Simulation summary

## InGa2AlS6 (space group C2/c, monoclinic)
SevenNet-l3i5+D3(BJ) (machine-learned potential) results
bulk modulus: 72 GPa

## Pb3SnS4 (space group P-1, triclinic), neutral V(S) center (next to 4 Pb and 2 Sn), 32-atom cell, from the pure elements
r²SCAN results
remark: doubtful
defect formation energy: 2.18 eV

## Hf4TaNb2C7 (space group Cm)
r²SCAN results
mean distance from Nb to its 6 nearest neighbours: 2.263 Å
mean distance from Ta to its 6 nearest neighbours: 2.250 Å

## In4P3As (space group P3m1, trigonal)
HISS results
theoretical smallest direct gap: 1.407 eV
hole mass (harmonic mean over directions): 0.207 m_e

## Mn2Co8AlIn5 (space group P2/m)
HISS results
remark: doubtful: it includes the strain energy of another functional's geometry
energy of mixing from MnCo4In3 and MnCo4Al3 in the R-3m structure: 6.545 meV/atom

## D022 VPd3
EV93 results
density of states within about 0.4 eV of the Fermi level: 0.845 states/eV per atom
spin polarisation near the Fermi level: 31.71 %
largest spin moment on one atom: 0.724 μB

## LiCN4H2O, Si substituting for C in a sheet, 1 in 4
r²SCAN results
remark: doubtful
electron affinity: 1.93 eV

## HfNiP (space group Pnma, orthorhombic), neutral V(P) center, 24-atom cell
r2SCAN+rVV10 results
density of states within about 0.4 eV of the Fermi level: 0.476 states/eV per atom

## kotulskite (PdTe) (space group P63/mmc)
HSE12s results
theoretical band gap: 0.00 eV
measured: band gap = 0 eV (a metal, no gap)

## ZrAgAl (space group I4mm)
EAM (force field) results
shear modulus (Hill average): 16.63 GPa
Young's modulus (Hill average): 46.74 GPa
elastic constant C11: 109.8 GPa
elastic constant C12: 65.77 GPa
elastic constant C13: 79.57 GPa
elastic constant C33: 81.36 GPa

## Ag6Zn6Sn (space group C2/m, monoclinic), Mg(Zn) center (site 1 of 2), 1 in 12
vdW-DF3-opt1 results
density of states within about 0.4 eV of the Fermi level: 0.277 states/eV per atom

## MgCdZnO3 (space group C2/m, monoclinic), neutral Zn(Cd) center, 36-atom cell
HSE06 results
mean outward shift of the defect site's first shell of neighbours: -0.103 Å
largest shift of a host atom: 0.152 Å